Simulation summary

Calculations on Ca<sub>12</sub>Te<sub>4</sub>O<sub>25</sub> (No. 1) with r2SCAN yield a volume of 14.0 A^3/atom.
Calculations on LaThCN (No. 129) with r2SCAN yield a volume of 18.9 A^3/atom.
With r²SCAN+rVV10, we obtain for silver (No. 164) a volume of 17.7 A^3/atom. In the lab, Ag (Fm-3m) shows a volume of 17.05 Å³/atom (293 K, diffraction).
With r2SCAN, we obtain for LiHgZn<sub>3</sub>InS<sub>6</sub> (No. 5) a volume of 21.5 A^3/atom.
Calculations on Ca7BeMn8Te8O48 (P3) with HSE06 yield a volume of 12.4 A^3/atom.
With r²SCAN+rVV10, we obtain for ordered Sn<sub>0.125</sub>Ge<sub>0.875</sub>Te (No. 160) a volume of 27.9 A^3/atom.
Calculations on KGdCu<sub>8</sub>Mg<sub>2</sub>Si<sub>4</sub>Te<sub>4</sub>Se<sub>12</sub> (No. 6) with r2SCAN yield a volume of 23.6 A^3/atom.
With r²SCAN+D4, we obtain for monoclinic arsenic selenide (No. 14) a volume of 26.6 A^3/atom. In the lab, As2Se3 (P21/c) shows a volume of 25.62 Å³/atom (diffraction).
Calculations on Ni<sub>12</sub>Sb<sub>3</sub>As<sub>2</sub> (No. 10) with r²SCAN+rVV10 yield a volume of 12.9 A^3/atom.
With PBEsol, we obtain for AuIn2 (Fm-3m) a volume of 23.3 A^3/atom. Experiment gives it a volume of 22.91 Å³/atom (diffraction).
Calculations on the vanadium tungsten boride VW<sub>2</sub>B<sub>4</sub> (No. 71) with r2SCAN yield a volume of 9.3 A^3/atom.
With r2SCAN, we obtain for the rubidium manganese nitride RbMnN<sub>2</sub> (No. 64) a volume of 17.0 A^3/atom.